{"compound": "ScO2", "space_group": "C2/m", "system": "+1.5% uniaxial strain along [100]", "method": "DFT (PBEsol)", "remark": "without LO-TO splitting", "highest optical phonon frequency at Γ [cm⁻¹]": 937}
{"compound": "L12 Pt3Ag", "system": "+1% uniaxial strain parallel to [110]", "method": "hybrid DFT (HSE06)", "remark": "without LO-TO splitting", "highest optical phonon frequency at Γ [cm⁻¹]": 203}
{"compound": "MgHgZnSe3", "space_group": "Pmm2, no. 25", "method": "PET-OMat-S (machine-learned potential)", "remark": "without LO-TO splitting", "highest optical phonon frequency at Γ [cm⁻¹]": 314}
{"compound": "Cd5HgSe4Te2", "space_group": "P3m1, no. 156", "system": "ε = +4.5% along [11-20], all other strain components zero", "method": "DFT (r2SCAN)", "remark": "without LO-TO splitting", "highest optical phonon frequency at Γ [cm⁻¹]": 182}
{"compound": "SrPtTeO6", "space_group": "P312, no. 149", "system": "-4.5% equibiaxial strain in (0001)", "method": "DFT (PBEsol)", "remark": "without LO-TO splitting", "highest optical phonon frequency at Γ [cm⁻¹]": 675}
{"compound": "Ba2LuPO6", "space_group": "Fm-3m, no. 225", "system": "+1.6% (001) biaxial strain, out-of-plane dimension fixed", "method": "DFT (r2SCAN)", "remark": "without LO-TO splitting", "highest optical phonon frequency at Γ [cm⁻¹]": 722}
{"compound": "TaNb2Hg6In3", "space_group": "Cmmm, no. 65", "system": "in the unit cell of TaNb2Au6In3", "method": "DFT (r2SCAN)", "remark": "without LO-TO splitting", "highest optical phonon frequency at Γ [cm⁻¹]": 214}
{"compound": "Cs2AgIrCl6", "space_group": "P-3m1", "method": "DFT (PBEsol)", "remark": "without LO-TO splitting", "highest optical phonon frequency at Γ [cm⁻¹]": 313}
{"compound": "CdPbO3", "space_group": "R-3, no. 148", "method": "SevenNet-0 (machine-learned potential)", "remark": "without LO-TO splitting", "highest optical phonon frequency at Γ [cm⁻¹]": 499}
{"compound": "Ag2CdSiSe4", "space_group": "I-42m, no. 121", "method": "PET-OMAD-S (machine-learned potential)", "remark": "without LO-TO splitting", "highest optical phonon frequency at Γ [cm⁻¹]": 397}
{"compound": "CaMg2Te3", "space_group": "Immm, no. 71", "method": "MACE-MPA-0 (machine-learned potential)", "remark": "without LO-TO splitting", "highest optical phonon frequency at Γ [cm⁻¹]": 186}
{"compound": "ScTlSnBr6", "space_group": "P312, no. 149", "method": "SevenNet-l3i5 (machine-learned potential)", "remark": "without LO-TO splitting", "highest optical phonon frequency at Γ [cm⁻¹]": 196}
{"compound": "GaAlSe2", "space_group": "Pnma, no. 62", "method": "PET-OMat-S (machine-learned potential)", "remark": "without LO-TO splitting", "highest optical phonon frequency at Γ [cm⁻¹]": 410}
{"compound": "Ba3Lu4O9", "space_group": "R32, no. 155", "method": "DFT (r2SCAN)", "remark": "without LO-TO splitting", "highest optical phonon frequency at Γ [cm⁻¹]": 690}
{"compound": "scandium sesquisulfide", "space_group": "R-3, no. 148", "system": "pressure: 0.5 GPa", "method": "DFT (r2SCAN)", "remark": "without LO-TO splitting", "highest optical phonon frequency at Γ [cm⁻¹]": 356}
{"compound": "Ca2MgNSb", "space_group": "P4/mmm, no. 123", "method": "PET-OMAD-S (machine-learned potential)", "remark": "without LO-TO splitting", "highest optical phonon frequency at Γ [cm⁻¹]": 486}
{"compound": "Be2PbZnTe4", "space_group": "P3m1", "method": "DFT (r2SCAN)", "remark": "without LO-TO splitting", "highest optical phonon frequency at Γ [cm⁻¹]": 424}
{"compound": "Ga3B4P7", "space_group": "I-4m2, no. 119", "system": "pressure: 6 GPa", "method": "DFT (PBEsol)", "remark": "without LO-TO splitting", "highest optical phonon frequency at Γ [cm⁻¹]": 742}
{"compound": "Sr2TaNbO7", "space_group": "Cm", "method": "DFT (PBEsol)", "remark": "without LO-TO splitting", "highest optical phonon frequency at Γ [cm⁻¹]": 863}
{"compound": "AlSeCl7", "space_group": "P1, no. 1", "system": "pressure: 8 GPa", "method": "MACE-MPA-0+D3(BJ) (machine-learned potential)", "remark": "without LO-TO splitting", "highest optical phonon frequency at Γ [cm⁻¹]": 563}
{"compound": "MoPt", "space_group": "P4/mmm, no. 123", "method": "DFT (r2SCAN)", "remark": "without LO-TO splitting", "highest optical phonon frequency at Γ [cm⁻¹]": 188}
{"compound": "MgCaSe2", "space_group": "R3m, no. 160", "method": "PET-OMat-S (machine-learned potential)", "remark": "without LO-TO splitting", "highest optical phonon frequency at Γ [cm⁻¹]": 279}
{"compound": "chalcopyrite magnesium silicon nitride", "method": "DFT (r2SCAN)", "remark": "without LO-TO splitting", "highest optical phonon frequency at Γ [cm⁻¹]": 887, "observed": "MgSiN2 (wurtzite-derived orthorhombic, Pna21): highest zone-centre phonon 1026 cm⁻¹ (powder, Raman)"}
{"compound": "mercury oxide", "space_group": "P6_3mc, no. 186", "method": "DFT (PBEsol)", "remark": "without LO-TO splitting", "highest optical phonon frequency at Γ [cm⁻¹]": 283}
{"compound": "Cd5Cu", "space_group": "P-3m1, no. 164", "method": "hybrid DFT (HSE06)", "remark": "without LO-TO splitting", "highest optical phonon frequency at Γ [cm⁻¹]": 170}
{"compound": "Al5PSb4", "space_group": "I-4, no. 82", "system": "-2.4% equibiaxial strain in (001)", "method": "DFT (r2SCAN)", "remark": "without LO-TO splitting", "highest optical phonon frequency at Γ [cm⁻¹]": 408}
{"compound": "beta-Ti3Au", "method": "DFT (r2SCAN)", "remark": "without LO-TO splitting", "highest optical phonon frequency at Γ [cm⁻¹]": 313}
{"compound": "AgZnAsO4", "space_group": "I-4, no. 82", "method": "DFT (r2SCAN)", "remark": "without LO-TO splitting", "highest optical phonon frequency at Γ [cm⁻¹]": 831}
{"compound": "NaAgCdGeSe4", "space_group": "I-4, no. 82", "method": "PET-MAD-S 1.6 (machine-learned potential)", "remark": "without LO-TO splitting", "highest optical phonon frequency at Γ [cm⁻¹]": 264}
{"compound": "Cd3Zn2STe4", "space_group": "Cm, no. 8", "system": "-1.2% equibiaxial strain in (010)", "method": "hybrid DFT (HSE06)", "remark": "without LO-TO splitting", "highest optical phonon frequency at Γ [cm⁻¹]": 288}
{"compound": "In2SnS5", "space_group": "P1", "method": "hybrid DFT (HSE06)", "remark": "without LO-TO splitting", "highest optical phonon frequency at Γ [cm⁻¹]": 391}
{"compound": "Pt5Pd", "space_group": "Cmmm, no. 65", "method": "PET-MAD-S 1.6 (machine-learned potential)", "remark": "without LO-TO splitting", "highest optical phonon frequency at Γ [cm⁻¹]": 188}